Computed values

At the DFT (r2SCAN) level, W2MoCrN4 [P-6] (remark: doubtful) shows an energy of formation of -0.4 eV per atom.

At the optB86b-vdW level, Hf2N2Se [Immm] shows a hole mass (harmonic mean over directions) of 0.371 m_e, a shear modulus (Hill average) of 62.33 GPa, a Young's modulus (Hill average) of 161.9 GPa, an energy relative to the P63/mmc structure of 72.63 meV/atom and a Poisson's ratio (Hill average) of 0.299.

At the hybrid DFT (HSE06) level, strontium zirconium oxide (SrZrO₃) [R3c] (in the SrTiO₃ lattice) shows a calculated smallest direct gap of 5.963 eV.

At the DFT (r2SCAN) level, intermetallic Mo₂Ir₃Co₃ [Pm] shows a calculated band gap of 0.0 eV.

According to r2SCAN+rVV10, lanthanum iron zinc carbide (LaFe₂Zn₂C) [P4/mmm] (in the LaRu₂Zn₂C lattice) has a net moment of 0.8 μB per atom.

At the DFT (r2SCAN) level, intermetallic Na₆CdSn₂ [C2/m] ((100) plane strained biaxially by -3%) shows a volume of 28 Å³ per atom.

According to vdW-DF, lead rhenium fluoride (PbReF₆) [R3̄] has a net moment of 0.4 μB per atom.

According to SevenNet-0+D3(BJ) (machine-learned potential), aluminum tantalum niobium oxide (Al₂TaNbO₈) [Cm] ((100) plane strained biaxially by -2%) has a volume of 12 Å³ per atom.

As measured, C14H4S12 (P21) has a volume of 16.21 Å³/atom (210 K, diffraction). At the PET-MAD-S 1.6+D3(BJ) (machine-learned potential) level, C₁₄H₄S₁₂ [P2₁] shows a volume of 16 Å³ per atom.

According to r2SCAN+D3(BJ)-ATM, C2H6S2 [P212121] (+1.5% shear strain between [100] and [010]) has a calculated smallest direct gap of 4.567 eV.

At the DFT (r2SCAN) level, zirconium nickel gallium nitride (Zr₄NiGaN₂) [P6̄m2] ((0001) plane strained biaxially by -0.75%) shows a volume of 15 Å³ per atom.

According to PET-OMat-S (machine-learned potential), Cd₂BO₃F [R3̄c] has an elastic constant C44 of 2.72 GPa and a Poisson's ratio (Hill average) of 0.428.

At the r2SCAN-L level, magnesium ruthenium hydride (Mg₂RuH₆) [Fm3̄m] shows a mean electron mass of 0.75 electron masses.

At the evGW0@r2SCAN level, AgCdPS₄ [I4̄] shows a calculated band gap of 3.4 eV.

At the HSE06+D3(BJ) level, chromium rhodium telluride (CrRhTe) [Cmcm] (at a pressure of 4 GPa) shows a density of states within about 0.2 eV of the Fermi level of 0.282 states/eV per atom, a shear modulus (Hill average) of 76.81 GPa, a Young's modulus (Hill average) of 188.4 GPa and a Poisson's ratio (Hill average) of 0.226.

At the BEEF-vdW level, tungsten molybdenum telluride (WMoTe₄) [Amm2] shows a volume of 28 Å³ per atom.

According to DFT (r2SCAN), Ag2AuSb4 [C2/m] (+1% biaxial strain in the (001) plane) has a lattice constant a of 7.890 Å, a lattice constant b of 4.603 Å, a lattice constant c of 9.981 Å, a density of 8.506 g/cm³, a mean distance to the nearest neighbour of 2.846 Å and a shortest distance from Au to its first shell of neighbours of 2.793 Å.

According to PET-OMAD-S (machine-learned potential), magnesium mercury sulfide (Mg₃Hg₅S₈) [R3m] (at a pressure of 3 GPa) has a volume of 23 Å³ per atom.

According to SevenNet-0 (machine-learned potential), Mg₅S₄Te [I4̄] (remark: without LO-TO splitting) has a top optical phonon of 296 cm⁻¹.

According to DFT (r2SCAN), BaSnScNbO₆ [R3m] has a mean electron mass of 1.00 electron masses.

At the MACE-MPA-0 (machine-learned potential) level, tetragonal Mn₃Ga (remark: not the ground state; doubtful: it relaxed to a cell whose proportions differ from the given one's by over 8%) shows a volume of 13 Å³ per atom.

According to DFT (PBEsol), TiMnPtTl [F-43m] (remark: doubtful) has a density of states within about 0.2 eV of the Fermi level of 1.160 states/eV per atom, a mean Fermi velocity of 2.401 10⁵ m/s, a spin polarisation near the Fermi level of -50.28 % and a largest spin moment on one atom of 2.907 μB.

According to hybrid DFT (HSE06), CaGeAs₂O₈ [C2/m] has an energy of formation of -1.8 eV per atom.

According to PBEsol+DMFT, DyFe3B2 [P6/mmm] has a largest lasting moment of a d shell in the paramagnet of 0.588 μB, a largest instantaneous moment of a d shell of 1.792 μB and a mass enhancement of the quasiparticles of 1.782.